{"formula": "AsSb", "sg": "P6₃/mmc", "xc": "HSE06+D3(BJ)", "theoretical bandgap energy [eV]": 0.0, "measured": "AsSb (R3m): band gap = 0 eV (metallic, no gap)"}
{"formula": "CaSnS₂", "sg": "Fd3̄m", "xc": "r2SCAN meta-GGA", "theoretical bandgap energy [eV]": 2.0}
{"formula": "Pt3Cd7", "sg": "Im-3m", "xc": "MVS", "theoretical bandgap energy [eV]": 0.0}
{"formula": "KTO", "sg": "Pnma", "case": "at 3 GPa", "xc": "HSE06 hybrid DFT", "theoretical bandgap energy [eV]": 3.4, "measured": "KTaO3 (perovskite, Pm-3m) at ambient pressure: band gap = 3.5 eV"}